First-principles data

When PbS2 (space group I4/mcm) is calculated with PET-MAD-S 1.6 (machine-learned potential), the highest zone-centre vibration of the computed cell is 463.8 cm⁻¹. When 6H-SiC (space group P63mc) is calculated with SevenNet-0 (machine-learned potential), the volume is 10 Å³ per atom. Experiment gives it a volume of 10.36 Å³/atom (6-layer polytype, diffraction). When NaLi2ScP2 (space group P-3m1) is calculated with r2SCAN, the density is 2.375 g/cm³, the mean distance to the nearest neighbour is 2.528 Å, the lattice constant a is 4.067 Å, the lattice constant c is 7.017 Å and the mean distance from the Sc site to its 6 nearest neighbours is 2.790 Å. When GaAlN2 (space group P4/mmm) (-1.5% uniaxial strain along [100]) is calculated with PBEsol, the energy relative to the unstrained cell is 3.063 meV/atom and the uniaxial stress, positive in tension is -7.342 GPa. We ran r²SCAN+rVV10 on ZrRuIrAl (space group F-43m) (remark: doubtful: the gap is so narrow that the bands may be inverted) and found that its electron effective mass is 0.11 electron masses. We ran PBEsol on AgMg2GaTe4 (space group I-42m) and found that its bulk modulus is 42 GPa. When MgYScIn (space group F-43m) is calculated with r²SCAN+rVV10, the formation energy is -0.4 eV per atom. We ran SCAN+rVV10 on Pt3SeS5 (space group R3) and found that its volume is 19 Å³ per atom. We ran PBEsol on ZnIn3AsS4 (space group P1) and found that its volume is 25 Å³ per atom. We ran r2SCAN on H-phase Ti2AlN and found that its phonon-limited resistivity at 300 K is 18 μΩ cm. Experiment gives it a resistivity of 25 μΩ cm (ceramic). We ran PBEsol on MgCdZn2S4 (space group I-42m) (+1.5% uniaxial strain along [110]) and found that its lowest optical phonon at the zone centre (negative if imaginary) is 74.30 cm⁻¹, its mean electronic relative permittivity is 5.588 and its long-wavelength refractive index (mean over directions) is 2.364. We ran Vashishta (force field) on ZB indium phosphide and found that its volume is 25 Å³ per atom. In experiments on InP (F-43m), the volume is 25.41 Å³/atom (diffraction). We ran MACE-MPA-0 (machine-learned potential) on ScGa2AlN4 (space group Amm2) (+1.5% uniaxial strain along [100]) and found that its energy relative to the unstrained cell is 1.841 meV/atom and its uniaxial stress, positive in tension is 3.216 GPa. We ran PBEsol+SOC on Mn6SSe2Te3 (space group Pm) (remark: not the ground state) and found that its density of states within about 0.4 eV of the Fermi level is 0.549 states/eV per atom, its largest spin moment on one atom is 4.352 μB and its largest orbital moment on one atom, in size is 0.022 μB. We ran r2SCAN on ordered Cd0.6Mg0.4S (space group I-4m2) (remark: without LO-TO splitting) and found that its highest zone-center phonon is 386 cm⁻¹. When ordered TaW0.5Mo0.5 (space group Fm-3m) is calculated with PBEsol, the lowest optical phonon at the zone centre (negative if imaginary) is 167.9 cm⁻¹. When Zr2NbCo2 (space group Immm) is calculated with PBEsol (remark: without LO-TO splitting), the highest zone-center phonon is 254 cm⁻¹. When Rb2LiSb (space group Cmcm) is calculated with LDA, the volume is 36 Å³ per atom. We ran r2SCAN on Hf4ZnAlN2 (space group P-6m2) and found that its density of states within about 0.2 eV of the Fermi level is 0.286 states/eV per atom. We ran vdW-DF2 on SrAlSiP3 (space group P21) and found that its formation energy is -0.8 eV per atom. When MgS (magnesium sulfide) (space group Pmmn) is calculated with r2SCAN, the theoretical smallest direct gap is 4.036 eV. We ran EAM (force field) on MgPdAu6 (space group I4/mmm) and found that its lowest optical phonon at the zone centre (negative if imaginary) is 56.79 cm⁻¹. We ran PBEsol+D3(BJ) on CuAgGe2N2O2 (space group Pm) and found that its theoretical smallest direct gap is 1.520 eV. When CS2 (carbon disulfide) (space group R-3c) is calculated with B3PW91, the theoretical smallest direct gap is 4.352 eV.